Simulation summary

compound, symmetry, case, theory, remark, result, observed
CdMg3O6Zn2, "Pm, #6", -0.8% uniaxial strain along [010], HSE06@PBE, -, theoretical minimum direct band gap 2.776 eV, -
hexagonal zinc telluride, "P63mc, #186", at 6 GPa, HSE06, -, theoretical energy band gap 2.61 eV, "ZnTe (P63mc): band gap 2.3 eV (nanostructure, micro-photoluminescence of single nanowires at room temperature)"
Ga2N7Sc5, "R-3m, #166", -, PET-OMat-S (machine-learned potential), without LO-TO splitting, maximum zone-center phonon frequency (no LO-TO splitting) 644 cm^-1, -
HgMgO4Zn2, "P3m1, #156", -, PET-OMAD-S (machine-learned potential), without LO-TO splitting, maximum zone-center phonon frequency (no LO-TO splitting) 589 cm^-1, -
Pb2SSe, R-3m, at 3 GPa, PBEsol, -, volume per atom 25.8 A^3/atom, -
Hf3SnO8, C2/c, -, LDA, -, volume per atom 10.7 A^3/atom, -
Nb3S8Sn, "R3m, #160", -, GFN1-xTB (tight binding), doubtful: it relaxed to a cell whose proportions differ from the given one's by over 8%, volume per atom 16.5 A^3/atom, -
Na2LiInP2, P-4m2, -, MS2, -, electron effective mass 0.12 m_0, -
Ge4SiSn3, "P-43m, #215", -, PET-MAD-S 1.6 (machine-learned potential), -, ΔH_f 0.05 eV/atom, -
TaNbCo4, F-43m, +1% uniaxial strain along [001], PBE, -, density of states within about 0.2 eV of the Fermi energy 1.530 states/eV per atom; spin polarization P close to the Fermi level -11.73 %; largest local magnetic moment (spin contribution) 0.261 Bohr magnetons; E_strain 0.966 meV/atom; uniaxial stress (tension positive) 2.541 GPa, -
zinc metasilicate, "Ibam, #72", started as C2/c, HSE06+D4, -, theoretical energy band gap 5.27 eV, -
SnGeO4, Cmmm, +3% biaxial strain in the (010) plane, r²SCAN, without LO-TO splitting, maximum zone-center phonon frequency (no LO-TO splitting) 766 cm^-1, -
MoS8TiW2, "Pmm2, #25", -, PBE+D3(BJ), -, calculated density 6.072 g/cm^3; mean nearest-neighbour distance 2.401 angstrom; cell length a 3.174 angstrom; b lattice parameter 11.94 angstrom; c-axis length 5.539 angstrom; mean Ti-site bond distance (CN = 6) 2.412 angstrom, -
AlAsBN, "P3m1, #156", -, LDA, -, ΔH_f -0.70 eV/atom, -
Fe5Mn2, "R-3m, #166", -, MEAM (force field), -, volume per atom 12.0 A^3/atom, -
Ba3O8SrZr2, "Amm2, #38", +1.5% uniaxial strain along [001], PBE, -, volume per atom 17.3 A^3/atom, -